- wurtzite GaN with 4.17% Ca and 4.17% Zr on the cation sublattice, relaxed lattice parameters and positions (zero stress), one Ga<sub>44</sub>Ca<sub>2</sub>Zr<sub>2</sub>N<sub>48</sub> SQS, no configurational averaging: r²SCAN+rVV10 (remark: not checked against measurements) unit-cell edge length a 3.220 Å, lattice constant c 5.204 Å
- wurtzite ZnO doped with 16.7% Be on the cation sites, relaxed lattice parameters and positions (zero stress), one Zn<sub>40</sub>Be<sub>8</sub>O<sub>48</sub> SQS, no configurational averaging: r2SCAN (remark: not checked against measurements) unit-cell edge length a 3.141 Å, lattice constant c 5.066 Å
- perovskite CaSnO3, stress-free, space group Pnma, pseudocubic axes a ≤ b ≤ c: PBEsol unit-cell edge length a 3.944 Å, length of lattice vector b 3.957 Å, lattice parameter c 3.957 Å, formula-unit volume 61.72 Å^3
- Sc3Ni2Si3 (space group Cmcm), axes a < b < c: r2SCAN lattice parameter along the a axis 3.966 Å, length of lattice vector b 9.631 Å, lattice parameter c 13.075 Å [experiment: a = 3.981, b = 9.688, c = 13.111 Å (diffraction, on the paper's own axes)]
- h-BN-like AlN with 16.7% Lu substitution on the cation sublattice, layers constrained to be planar, in-plane lattice fixed to that of wurtzite (0001) at -1% biaxial strain, one Al<sub>40</sub>Lu<sub>8</sub>N<sub>48</sub> special quasirandom structure: LDA (remark: not checked against measurements) unit-cell edge length a 3.157 Å, lattice constant c 4.546 Å
- O-substituted wurtzite Al<sub>0.75</sub>Sc<sub>0.25</sub>N (anion-site fraction 6.25%) with compensating cation vacancies (cation-site fraction 2.08%), (0001) film, -2% biaxial strain, one Al<sub>35</sub>Sc<sub>12</sub>N<sub>45</sub>O<sub>3</sub> SQS: LDA (remark: not checked against measurements) unit-cell edge length a 3.139 Å, lattice constant c 5.047 Å
- Pt<sub>2</sub>NiGe (space group #69), lattice parameters a < b < c: r2SCAN lattice parameter along the a axis 7.363 Å, length of lattice vector b 7.684 Å, lattice parameter c 7.845 Å
- layered hexagonal AlN co-doped with 8.33 cat% Mg and 4.17 cat% Ta, held flat, relaxed lattice parameters and positions (zero stress), one Al<sub>42</sub>Mg<sub>4</sub>Ta<sub>2</sub>N<sub>48</sub> SQS, no configurational averaging: PBEsol (remark: not checked against measurements) unit-cell edge length a 3.339 Å, lattice constant c 4.174 Å
- Al<sub>0.75</sub>Sc<sub>0.25</sub>N in the rock-salt (B1) structure with O replacing 12.5% of the anions and 4.17% of the cation sites left vacant for charge compensation, relaxed lattice parameters and positions (zero stress), one Al<sub>34</sub>Sc<sub>12</sub>N<sub>42</sub>O<sub>6</sub> SQS, no configurational averaging: r²SCAN+rVV10 (remark: not checked against measurements) unit-cell edge length a 4.165 Å
- anatase TiO<sub>2</sub>:Sn (4 Sn_Ti per 8 f.u.), stress-free P2221 structure, one SQS configuration, indexed on the ideal anatase cell with a ≤ b: r²SCAN+rVV10 (remark: not checked against measurements) unit-cell edge length a 3.867 Å, length of lattice vector b 3.867 Å, lattice parameter c 10.014 Å, formula-unit volume 37.45 Å^3
- zinc blende AlN co-doped with 4.17% Mg and 4.17% Ti on the cation sites, relaxed lattice parameters and positions (zero stress), one Al<sub>44</sub>Mg<sub>2</sub>Ti<sub>2</sub>N<sub>48</sub> SQS, no configurational averaging: r²SCAN+rVV10 (remark: not checked against measurements) unit-cell edge length a 4.388 Å
- B2 ruthenium monoaluminide (space group #221): PBEsol lattice parameter along the a axis 2.976 Å [experiment: a = 2.992 Å (quoted from Fleischer et al.)]
- zb-AlN:B with B on 16.7% of cation sites, relaxed lattice parameters and positions (zero stress), one Al<sub>40</sub>B<sub>8</sub>N<sub>48</sub> SQS, no configurational averaging: LDA (remark: not checked against measurements) unit-cell edge length a 4.221 Å
- In/Ta co-substituted rutile TiO<sub>2</sub> (4 In and 4 Ta per 8 f.u., each replacing one Ti), lowest-energy config. found, stress = 0, SG P-421m, ideal rutile axes a ≤ b: r²SCAN+rVV10 (remark: not checked against measurements) unit-cell edge length a 4.774 Å, length of lattice vector b 4.774 Å, lattice parameter c 3.216 Å, formula-unit volume 36.64 Å^3
- Ti<sub>6</sub>Ge<sub>5</sub> (space group #72), unit cell chosen so that c < a < b: r2SCAN lattice parameter along the a axis 7.931 Å, length of lattice vector b 16.877 Å, lattice parameter c 5.213 Å [experiment: a = 7.954, b = 16.915, c = 5.233 Å (diffraction, on the paper's own axes)]
- (Bi, Ta) co-doped anatase TiO<sub>2</sub> (1 Bi_Ti + 1 Ta_Ti in 8 f.u.), most stable arrangement identified, P1 cell fully relaxed at 0 GPa, ideal anatase axis convention with a ≤ b: r²SCAN+rVV10 (remark: not checked against measurements) unit-cell edge length a 3.779 Å, length of lattice vector b 3.835 Å, lattice parameter c 10.325 Å, formula-unit volume 37.40 Å^3, maximum angular distortion of the unit cell from 90° 0.4 deg
- polar orthorhombic (Pca21) ZrO2 with In on 6.25% of the cation sites and compensating vacancies on 1.56% of the O sites, (001) film at +2% biaxial strain, one quasi-random Zr30In2O63 cell: r²SCAN+rVV10 (remark: not checked against measurements) unit-cell edge length a 5.375 Å, unit-cell dimension along the b axis 5.170 Å, lattice constant c 5.041 Å
- perovskite-phase SrTiO<sub>3</sub> with Zr occupying 1 of the Ti sites in 4 formula units, coherent (111) film in the P1 phase at +2% in-plane strain, pseudocubic frame with a ≤ b ≤ c: PBEsol (remark: not checked against measurements; for one orientation of the dopants) unit-cell edge length a 3.970 Å, length of lattice vector b 3.977 Å, lattice parameter c 4.003 Å, formula-unit volume 63.16 Å^3, average bond angle at the anions bridging octahedra 165.5 deg, maximum angular distortion of the unit cell from 90° 1.5 deg
- (10-10) 180° domain wall in wurtzite Al<sub>0.583</sub>Lu<sub>0.417</sub>N, IDB*-type inversion domain wall (zigzag), one random occupation of a 216-site cell: r²SCAN+rVV10 a-axis lattice parameter (single domain) 3.369 Å, cell length c (monodomain) 5.117 Å
- rutile TiO<sub>2</sub> supercell (8 formula units) with 1 Al substituting for Ti and 1 F for O, lowest-energy config. found, (110) film strained to match MoO<sub>2</sub>, s.g. P1, ideal rutile axes a ≤ b: LDA (remark: not checked against measurements) unit-cell edge length a 4.700 Å, length of lattice vector b 4.704 Å, lattice parameter c 2.758 Å, formula-unit volume 30.47 Å^3, maximum angular distortion of the unit cell from 90° 2.0 deg
- rutile-structured TiO<sub>2</sub> with 2 aluminum substituted for titanium and 1 missing oxygen atom per 8 formula units, lowest-energy configuration found, (101) film under +2% biaxial strain, space group P1, ideal rutile axes: LDA (remark: not checked against measurements) unit-cell edge length a 4.554 Å, length of lattice vector b 4.594 Å, lattice parameter c 2.914 Å, formula-unit volume 30.46 Å^3, maximum angular distortion of the unit cell from 90° 1.8 deg
- ScCd7 (space group Cmcm), axes a < c < b: r2SCAN lattice parameter along the a axis 7.328 Å, length of lattice vector b 10.063 Å, lattice parameter c 9.311 Å
- vacancy-compensated Mg-doped Pca2₁ HfO<sub>2</sub>, Mg on 3.12% of cation sites and vacancies on 1.56% of O sites, (001) film, -3% biaxial strain, one Hf<sub>31</sub>MgO<sub>63</sub> SQS: r2SCAN (remark: not checked against measurements) unit-cell edge length a 5.082 Å, unit-cell dimension along the b axis 4.877 Å, lattice constant c 5.170 Å
- LaNiC<sub>2</sub> (lanthanum nickel dicarbide) (space group #38), lattice parameters a < b < c: RPBE lattice parameter along the a axis 4.031 Å, length of lattice vector b 4.596 Å, lattice parameter c 6.192 Å [experiment: a = 3.957, b = 4.561, c = 6.199 Å (orthorhombic CeNiC2 type, 300 K, neutron powder diffraction, on the paper's own axes)]